DFT results

TiNbCN (space group P4/mmm) by MACE-MPA-0 (machine-learned potential) → volume 10.4 Å³ per atom
Ti₃Sn (space group Cmcm), (010)-plane biaxial strain: -1% by DFT (PBE) → volume 17.8 Å³ per atom
MoGaAs (space group I4mm), (110)-plane biaxial strain: +0.8% by PET-OMAD-S (machine-learned potential) → volume 15.1 Å³ per atom
MgAg2SiO4 (space group P-3m1) by DFT (PBE) → volume 14.0 Å³ per atom
rock-salt CsF (space group Fm-3m) by DFT (PBEsol) → volume 26.7 Å³ per atom [lab value: volume 27.11 Å³/atom (diffraction)]
ScCuMn2S4 (space group P4/mmm) by DFT (PBE) → volume 16.1 Å³ per atom
TaMo (space group Pm-3m), +1.5% biaxial strain in the (111) plane by DFT (r2SCAN) → volume 16.9 Å³ per atom
Pt₂CuAl₂ (space group P3m1) by EAM (force field) → volume 15.5 Å³ per atom
Fe₂SeTe (space group P4mm) by rev-vdW-DF2 → volume 19.4 Å³ per atom
ZrTiSe₄ (space group P4̄m2) by DFT (PBE) → volume 23.0 Å³ per atom [lab value: ZrTiSe4 (P2/m): volume 23.13 Å³/atom (diffraction)]
BaPb₂P₂ (space group P3̄m1) by PET-OMat-S (machine-learned potential) → volume 32.4 Å³ per atom
Rb₂FBr (space group P4/mbm), +1% uniaxial deformation along [100] by DFT (r2SCAN) → volume 30.7 Å³ per atom
CaCdF₄ (space group P4/mmm) by DFT (PBE) → volume 13.9 Å³ per atom
PtPdZn₂ (space group Pmmm) by DFT (PBEsol) → volume 13.9 Å³ per atom
In₃PAs₂ (space group I4̄m2) by optB88-vdW → volume 28.9 Å³ per atom
dhcp aluminum by MEAM (force field) → volume 16.6 Å³ per atom [lab value: Al (Fm-3m): volume 16.41 Å³/atom (diffraction)]
FeAlTiO₅ (space group Cmc2₁) by PBE+U → volume 11.1 Å³ per atom
TiHf₂NbS₈ (space group Cmm2) by DFT (PBEsol) → volume 20.7 Å³ per atom
LaB₃O₆ (lanthanum metaborate) (space group C2) by vdW-DF2 → volume 11.4 Å³ per atom [lab value: LaB3O6 (C2/c): volume 10.60 Å³/atom (diffraction)]
Ti₂GaAl (space group Cmmm), +1.5% uniaxial deformation along [010] by PET-OMat-S (machine-learned potential) → volume 16.0 Å³ per atom
Sr2TiNbO6 (space group P4/mmm) by SevenNet-l3i5 (machine-learned potential) → volume 13.0 Å³ per atom
InGaB₂N₄ (space group R3m) by DFT (PBE) → volume 9.7 Å³ per atom
Pt₄AgLiIn₂ (space group P4/mmm) by DFT (PBE) → volume 16.6 Å³ per atom
CsAsF₆ (cesium hexafluoroarsenate) (space group R3̄) by SevenNet-l3i5 (machine-learned potential) → volume 19.3 Å³ per atom
Cu₂InGaSe₄ (space group I4̄) by PET-OMat-S (machine-learned potential) → volume 24.0 Å³ per atom
Mg₃SeTe₂ (space group P3̄m1) by PET-OMat-S (machine-learned potential) → volume 24.7 Å³ per atom
ε-FeSi-type nickel monosilicide, (001)-plane biaxial strain: +0.8% by PET-MAD-S 1.6 (machine-learned potential) → volume 11.2 Å³ per atom [lab value: unstrained NiSi (Pnma): volume 12.09 Å³/atom (diffraction)]
TbCrMn₁₁ (space group Imm2) by DFT (PBE) → volume 12.4 Å³ per atom
defect chalcopyrite zinc indium selenide by PBEsol+D3 → volume 25.3 Å³ per atom [lab value: volume 26.60 Å³/atom (diffraction)]
Ni₃Ag₃Sn₂ (space group Pm), (001)-plane biaxial strain: +2% by DFT (PBEsol) → volume 15.6 Å³ per atom
Ru₂Si₅ (space group P4/mmm) by DFT (PBE) → volume 15.1 Å³ per atom
KNaZn₂F₆ (space group Fm3̄m), at a pressure of 3 GPa by PBE+D3(BJ) → volume 12.9 Å³ per atom